Computed values

| compound | space group | theory | cell volume per atom [Å^3/atom] | measured |
|---|---|---|---|---|
| TiAu₂ | I4/mmm | GGA-PBEsol | 16.4 | volume 16.74 Å³/atom (diffraction) |
| Ag3PO4 | P-43n | vdW-DF3-opt2 | 13.7 | volume 13.68 Å³/atom (diffraction) |
| orthorhombic SiP | Cmc21 | vdW-DF2 | 22.8 | volume 20.64 Å³/atom (293 K, diffraction) |
| CoP₃ | Im-3 | r2SCAN0 | 14.0 | volume 14.33 Å³/atom (diffraction) |
| CuFeS2 | I-42d | r2SCAN0 | 18.6 | volume 18.22 Å³/atom (diffraction) |
| Mn15Si26 | I-42d | HSEsol | 11.9 | volume 12.18 Å³/atom (diffraction) |
| K2B4O7 | P-1 | AM05 | 12.2 | volume 11.92 Å³/atom (diffraction) |
| Pd₂ZrGa | Fm-3m | GGA-PBE | 16.9 | - |
| D019 YAl₃ | - | PET-MAD (a learned potential that was trained on r2SCAN), at its own relaxed structure and not DFT's | 19.6 | - |
| HoAu₃ | Pmmn | PBE+D3 | 19.1 | volume 19.13 Å³/atom (diffraction) |
| CuCrO2 | R-3m | revPBE | 11.3 | volume 10.91 Å³/atom (diffraction) |
| orthorhombic SiS₂ | - | r²SCAN | 26.5 | volume 24.96 Å³/atom (diffraction) |